magnesite (MgCO3) (R-3c)
functional: GGA-PBEsol
elastic constant C33: 149.8 GPa
elastic constant C44: 56.05 GPa
Poisson's ratio (Hill average): 0.253
longitudinal speed of sound in a polycrystal: 8.210 km/s
transverse speed of sound in a polycrystal: 4.724 km/s
elastic Debye temperature: 743.1 K
observed: C33 156 GPa (magnesite, 298 K), C44 54.8 GPa (ultrasonic), Poisson's ratio 0.247 (magnesite), longitudinal speed of sound 8.241 km/s (calcite type, 298 K, Hill average of single-crystal stiffnesses, ultrasonic pulse), transverse speed of sound 4.751 km/s (calcite type, 298 K, Hill average from measured single-crystal stiffnesses, ultrasonic pulse), Debye temperature 746.8 K (single crystal, 298 K, from elastic constants, Hill average from single-crystal elastic constants, ultrasonic pulse)

ordered Cd0.5Zn0.5S0.75Se0.25 (P3m1)
functional: MS1
computed smallest direct gap: 1.268 eV